Computed values

1. HgIn4Sb4S (space group R3m): hybrid DFT (HSE06) volume 33.5 Å³ per atom
2. CuAgCdGeS3Se (space group P1): DFT (LDA) volume 20.8 Å³ per atom
3. TiNbVW (space group F-43m), (001) in-plane biaxial strain of +0.75%: optB88-vdW volume 16.1 Å³ per atom
4. TeSe2 (space group R-3m): DFT (LDA) volume 25.9 Å³ per atom
5. Zr3In2Ga (space group P4/mmm): DFT (LDA) volume 19.7 Å³ per atom
6. VTe2 (space group P-3m1): vdW-DF2 volume 29.8 Å³ per atom; vs expt.: VTe2 (C2/m): volume = 24.47 Å³/atom (diffraction)
7. MoB4 (space group P6_3/mmc): DFT (r2SCAN) volume 8.2 Å³ per atom
8. Zn2SnSiAs4 (space group I-42m), -0.8% biaxial strain in the (001) plane: hybrid DFT (HSE06) volume 23.2 Å³ per atom
9. La2AuAl7 (space group P4mm): HISS volume 20.9 Å³ per atom
10. CMo2 (space group P-3m1): PET-OMAD-S (machine-learned potential) volume 12.3 Å³ per atom
11. AgZn2InO4 (space group I-42m): TM volume 13.9 Å³ per atom
12. Ba4N2HBr (space group R-3m): DFT-PBEsol volume 25.6 Å³ per atom
13. TlGaPAs (space group R3m): hybrid DFT (HSE06) volume 25.1 Å³ per atom
14. NiAs-type ScTe (space group P6_3/mmc), (11-20) in-plane biaxial strain of -2%: MACE-MPA-0 (machine-learned potential) volume 25.1 Å³ per atom
15. KAcPH (space group P4/nmm): DFT-PBEsol volume 22.3 Å³ per atom
16. CaZrN2 (space group R-3m): DFT-PBEsol volume 13.0 Å³ per atom
17. PbSi5C6 (space group P-4m2): DFT (r2SCAN) volume 11.4 Å³ per atom
18. Cu2NiSiSe2Te2 (space group C2): DFT-PBEsol volume 21.9 Å³ per atom
19. Rb4H2ClBr (space group P2/m), at 6 GPa: mBEEF volume 26.4 Å³ per atom
20. AlRuGa (space group Pmmm): SOGGA volume 16.4 Å³ per atom
21. TlCdFBr2 (space group P2_1/m): rVV10 volume 27.2 Å³ per atom
22. HfRuIrAl (space group F-43m): hybrid DFT (HSE06) volume 15.2 Å³ per atom
23. ordered Rb2S0.5Se0.5 (space group P4/mmm): DFT (LDA) volume 37.4 Å³ per atom
24. HfSnO4 (space group P2/c): DFT (r2SCAN) volume 13.8 Å³ per atom
25. Hf2TaZr3N6 (space group R32): DFT (r2SCAN) volume 11.6 Å³ per atom
26. Si3C (space group C2/m): DFT (r2SCAN) volume 14.9 Å³ per atom
27. Sn3PtS7Te (space group R3m): hybrid DFT (HSE06) volume 24.3 Å³ per atom
28. ordered Cd0.5Zn0.5Se (space group P6_3mc): DFT-PBEsol volume 25.2 Å³ per atom
29. ordered Hf1.5Ti0.5CN (space group Pmm2): BEEF-vdW volume 11.7 Å³ per atom
30. ZrO2 (space group P42/nmc): DFT (r2SCAN) volume 11.3 Å³ per atom; vs expt.: volume = 11.16 Å³/atom (diffraction)
31. ordered K0.5Na0.5TlBr2 (space group P2/m): mBEEF volume 35.5 Å³ per atom
32. ordered Mg0.5Zn0.5S0.25Te0.75 (space group Pmm2), +3% uniaxial strain parallel to [100]: OFR2 volume 27.9 Å³ per atom